MgPd2Cu (Fm-3m, #225)
functional: DFT-PBEsol
remark: without LO-TO splitting
highest-frequency Γ mode without LO–TO splitting: 295 cm-1

Cs2Cd2SnTe4 (C2/m, #12), uniaxially strained by -1% along [100]
functional: DFT-r2SCAN
remark: without LO-TO splitting
highest-frequency Γ mode without LO–TO splitting: 160 cm-1

Y2ZnGa (P4/mmm, #123)
functional: MACE-MPA-0 (machine-learned potential)
remark: without LO-TO splitting
highest-frequency Γ mode without LO–TO splitting: 143 cm-1

Ba2AgGa (R3m)
functional: DFT-PBEsol
remark: without LO-TO splitting
highest-frequency Γ mode without LO–TO splitting: 153 cm-1

Ti4In3 (P6/mmm, #191)
functional: HSE03
remark: without LO-TO splitting
highest-frequency Γ mode without LO–TO splitting: 275 cm-1

Ta3Ru (Immm)
functional: DFT-HSE06
remark: without LO-TO splitting
highest-frequency Γ mode without LO–TO splitting: 217 cm-1

SrMgAu2Ga2 (P-3m1)
functional: PET-OMAD-S (machine-learned potential)
remark: without LO-TO splitting
highest-frequency Γ mode without LO–TO splitting: 222 cm-1

RbNa3Te2 (P-3m1, #164), in the RbAg3Te2 lattice
functional: DFT-HSE06
remark: without LO-TO splitting
highest-frequency Γ mode without LO–TO splitting: 338 cm-1

Cd4ZnGa (P4/mmm)
functional: DFT-PBEsol
remark: without LO-TO splitting
highest-frequency Γ mode without LO–TO splitting: 142 cm-1

WMoAl2 (Pmmm, #47)
functional: DFT (LDA)
remark: without LO-TO splitting
highest-frequency Γ mode without LO–TO splitting: 388 cm-1

4H-SnS2 (P63mc, #186)
functional: optB88-vdW
remark: without LO-TO splitting
highest-frequency Γ mode without LO–TO splitting: 334 cm-1
expt.: SnS2 (P-3m1): highest zone-centre phonon = 339 cm⁻¹ (single crystal, room-temperature far-infrared reflectivity)

NbCoIrSi2 (I-4m2, #119)
functional: DFT-HSE06
remark: doubtful: the cells may be in different spin or electronic states, so their differences needn't come from the stated change; without LO-TO splitting
highest-frequency Γ mode without LO–TO splitting: 585 cm-1

Lu6TeS12 (R-3), on the lattice of Sc6TeS12
functional: DFT-PBEsol
remark: without LO-TO splitting
highest-frequency Γ mode without LO–TO splitting: 366 cm-1

Mg2SnSe4 (I-42m, #121)
functional: DFT-PBEsol
remark: without LO-TO splitting
highest-frequency Γ mode without LO–TO splitting: 276 cm-1

Ge3C (P63mc, #186)
functional: HISS
remark: without LO-TO splitting
highest-frequency Γ mode without LO–TO splitting: 692 cm-1

Ti2Pd2Ni2InAl (P-4m2, #115)
functional: PET-OMat-S (machine-learned potential)
remark: without LO-TO splitting
highest-frequency Γ mode without LO–TO splitting: 293 cm-1